Compound & Space group & Case & lab value & Theory & Remark & Result \\
\hline
LiTaNb2N4 & Pbcn & (101) surface & - & r2SCAN & - & surface energy 2.28 J/m2 \\
Al1 Be4 N1 O4 & Imm2 & - & - & r2SCAN & - & bulk modulus 207 GPa \\
hafnium technetium carbide (HfTc4C5) & P63/mmc & - & - & r2SCAN & - & shear modulus 156 GPa; Young's modulus 406 GPa \\
lanthanum copper rhenium oxide (LaCuRe2O6) & R32 & (01-15) surface & - & r2SCAN & - & surface energy 1.10 J/m2 \\
Ga2IrO5 & C2/c & - & - & r2SCAN+rVV10 & - & magnetic moment 0.00 μB/atom \\
YAu3P2 & Cm & - & - & r2SCAN+rVV10 & - & density 9.62 g/cm³; energy above competing phases 73 meV/atom; cohesive energy 4.41 eV/atom; states at Fermi level 0.20 per eV per atom \\
La2Cr2B3 & C2/m & - & - & r2SCAN & - & volume 18.4 Å³/atom \\
calcium yttrium aluminum oxide (CaYAlO4) & I4mm & - & - & r2SCAN & - & formation energy -3.50 eV/atom \\
Cu5 I2 O12 & C2/m & - & - & r2SCAN+U & - & shear modulus 32 GPa; Young's modulus 79 GPa \\
As1 Cs4 F15 Mn3 & Pmmn & - & - & r2SCAN+U & - & density 4.03 g/cm³; energy above competing phases 49 meV/atom \\
calcium carbide (Ca4C3) & P6/mmm & - & - & r2SCAN & - & formation energy 0.07 eV/atom \\
manganese iron tungsten oxide (Mn2FeWO6) & R3 & - & - & PBE0 & the magnetic order is undecided & largest atomic moment 4.19 μB; magnetisation 0.41 T; lead of parallel spins over the best other order -35 meV per magnetic atom \\
P4 Sb2 Zn3 & R-3m & - & - & r2SCAN+rVV10 & - & magnetic moment 0.00 μB/atom \\
Mg5VO6 & P-3m1 & - & - & r2SCAN & - & density 3.96 g/cm³; energy above competing phases 6 meV/atom; cohesive energy 5.37 eV/atom \\
YFeOs & Cmcm & - & - & r2SCAN & - & density 10.66 g/cm³; energy above competing phases 29 meV/atom; cohesive energy 5.84 eV/atom; states at Fermi level 0.60 per eV per atom \\
chalcopyrite BeSiAs2 & - & - & - & diffusion Monte Carlo on cohesion (with LDA's fixed nodes, against r2SCAN) & - & correction by diffusion Monte Carlo to the cohesive energy -0.10 eV per atom \\
strontium zinc oxide (SrZn3O4) & Pmn21 & - & - & r2SCAN & - & calculated band gap 1.78 eV \\
niobium palladium carbide (Nb3Pd4C3) & P4/nmm & - & - & r2SCAN & - & formation energy -0.36 eV/atom \\
rocksalt LiF & - & - & band gap = 13.7 eV (rock salt, mostly low-temperature values) & r2SCAN0 & - & calculated band gap 13.31 eV \\
cobalt manganese bromide (CoMn2Br6) & Pnnm & (100) surface & - & r2SCAN+rVV10 & - & ionization potential 6.49 eV \\
As2 S3 Si3 & P-1 & - & - & r2SCAN+rVV10 & - & density 2.91 g/cm³; energy above competing phases 49 meV/atom; cohesive energy 4.15 eV/atom \\
indium silicide (InSi6) & Cmcm & - & - & r2SCAN & - & formation energy 0.20 eV/atom \\
cobalt palladium platinum germanide (Co2PdPtGe2) & Amm2 & - & - & r2SCAN & - & largest atomic moment 1.67 μB; magnetisation 0.00 T; size of the spin polarisation at Fermi level 0.00 %; lead of parallel spins over the best other order -48 meV per magnetic atom \\
Ge1 La1 Mn4 Nd1 Si3 & Amm2 & - & - & r2SCAN & 4f moments left out & magnetic moment 0.00 μB/atom \\
Cu3 O3 Si1 & P1 & - & - & r2SCAN & - & density 5.05 g/cm³; energy above competing phases 82 meV/atom; cohesive energy 4.99 eV/atom; states at Fermi level 0.07 per eV per atom \\
Al1 Cr1 Fe1 Sc1 Te6 & Cm & - & - & r2SCAN+rVV10 & - & formation energy -0.53 eV/atom \\
yttrium bismuth cobalt oxide (YBiCoO6) & P4/nmm & - & - & r2SCAN+U+rVV10 & - & largest atomic moment 2.16 μB; magnetisation 0.16 T; size of the spin polarisation at Fermi level 76 %; lead of parallel spins over the best other order -26 meV per magnetic atom \\
Hg2GeSiAs4 & I-4 & - & - & r2SCAN+rVV10 & - & density 6.82 g/cm³; energy above competing phases 47 meV/atom; cohesive energy 2.84 eV/atom; states at Fermi level 0.00 per eV per atom \\
Ni3IrO5 & P-1 & - & - & r2SCAN+U & - & formation energy -1.02 eV/atom \\
yttrium zirconium telluride (YZr2Te3) & P-6m2 & - & - & r2SCAN+rVV10 & the magnetic order is undecided & magnetic moment 0.14 μB/atom \\
scandium selenide (ScSe2) & C2/m & - & - & r2SCAN+rVV10 & - & magnetic moment 0.00 μB/atom \\
B15 Bi2 K7 O30 Pb1 & R32 & - & volume = 13.91 Å³/atom (296 K, diffraction) & r2SCANh & - & volume 14.3 Å³/atom \\